1. Sn3Ge7Si2 (space group Cm, No. 8): PBEsol cell volume per atom 25.0 Å³/atom
2. WNi2 (space group C2/m, No. 12): r2SCAN cell volume per atom 12.2 Å³/atom
3. C4Cl4S3 (space group P-1, No. 2), at 2 GPa: rVV10 cell volume per atom 18.4 Å³/atom [measured: C4Cl4S3 (P-1) at ambient pressure: volume 21.18 Å³/atom (180 K, diffraction)]
4. Ta2Pt (space group I4/mmm, No. 139): revTPSS cell volume per atom 16.6 Å³/atom
5. VWAs2 (space group Pmc2_1, No. 26): PBEsol cell volume per atom 15.3 Å³/atom
6. Ta3B2 (space group P4/mbm, No. 127): rev-vdW-DF2 cell volume per atom 12.6 Å³/atom
7. TiNb11 (space group Immm, No. 71): r2SCAN cell volume per atom 17.9 Å³/atom
8. CGa4Cl6O (space group R3m, No. 160), at 1 GPa: PET-MAD-S 1.6+D3(BJ) (machine-learned potential) cell volume per atom 24.0 Å³/atom